Ni₃InSnSe₂ [#166] | DFT (LDA) | DOS within ~0.4 eV of EF: 0.548 states/eV per atom
PtZn₂Al [#194], Sn_{Al} center, sublattice concentration 1/8 | DFT-r2SCAN | DOS within ~0.4 eV of EF: 0.204 states/eV per atom
ordered Si₀.₅Ge₀.₅C [#31] | RPA@r2SCAN | energy of mixing ΔE_mix (reference states: SiC and GeC, both in space group P42/mnm): 14.34 meV atom⁻¹
ilmenite-type calcium stannate, Se_{O} center, sublattice concentration 1/24 | DFT-PBEsol | theoretical largest gap near EF: 2.243 eV | theoretical HOMO-LUMO gap: 2.243 eV [experiment: undoped CaSnO3 (R-3): band gap = 4.4 eV (powder, optical absorption)]